First-principles data

Hf2CuAl3 (space group Cm), -2% biaxial strain in the (001) plane by DFT-PBEsol -> volume 16.2 Å³ per atom
Ge<sub>2</sub>SSe, sheet by DFT-PBEsol -> lowest optical phonon at the zone centre (negative if imaginary) 76.04 cm⁻¹
FePtNi<sub>2</sub> (space group P-6m2), uniaxial strain ε = -1.2% along [1-100] by DFT-PBE -> net magnetic moment 1.07 μB per atom
B20 CoSi (space group P213), -1% biaxial strain in the (001) plane by GFN1-xTB (tight binding) -> energy relative to the unstrained cell 2.552 meV/atom, mean in-plane stress, positive in tension -3.615 GPa
NbMoS<sub>3</sub>Se (space group P3m1) by PBE+D3(BJ) -> lattice constant a 3.256 Å, lattice constant c 12.07 Å, density 5.455 g/cm³, mean distance to the nearest neighbour 2.453 Å, shortest distance from Mo to its first shell of neighbours 2.409 Å, longest distance from Mo to its first shell of neighbours 2.532 Å
CrIn<sub>2</sub>O<sub>4</sub> (space group Fd-3m) by DFT-r2SCAN (remark: not the ground state) -> largest spin moment on one atom 3.576 μB
vacancy-ordered double perovskite K<sub>2</sub>SnBr<sub>6</sub> (space group Fm-3m), (001)-plane biaxial strain: +1.5% by DFT-HSE06 -> computed band gap 2.14 eV
Bi<sub>2</sub>O<sub>3</sub> (space group Fd-3m) by rev-vdW-DF2 -> Poisson's ratio (Hill average) 0.295
CaSrPb2O6 (space group P4/mmm), on the lattice of CaSrHf2O6 by DFT-PBE (remark: doubtful: the gap is so narrow that the bands may be crossed or inverted) -> computed smallest direct gap 0.139 eV
ZrO<sub>2</sub> (space group Pca2<sub>1</sub>), (100)-plane biaxial strain: -1% by DFT-HSE06 -> computed smallest direct gap 5.683 eV [observed: unstrained ZrO2 (monoclinic, P21/c): smallest direct gap 5.3 eV (electron energy loss spectroscopy)]
GaBP<sub>2</sub> (space group P3m1) by DFT-PBE -> mean electron effective mass 0.32 electron masses
Ba2CaSn3O9 (space group P4/mmm), on the lattice of Ba2CaTi3O9 by DFT (LDA) -> mean electron effective mass 0.23 electron masses
V3Al (space group Pm-3n), spins ferromagnetic by DFT-PBEsol (remark: doubtful) -> formation energy -0.13 eV per atom
Fe<sub>2</sub>STe, sheet, uniaxially strained in-plane by +4.8%, normal to a shortest lattice vector, remaining dimensions unchanged by WC -> density of states within about 0.2 eV of the Fermi level 0.681 states/eV per atom
chalcopyrite CuInS2 (space group I-42d), +0.75% uniaxial strain along [110] by CHGNet 0.3.0 (machine-learned potential) -> energy relative to the unstrained cell 0.103 meV/atom, uniaxial stress, positive in tension 0.178 GPa
CaLaCr<sub>2</sub>O<sub>6</sub> (space group Pc) by PBE+U -> volume 11.6 Å³ per atom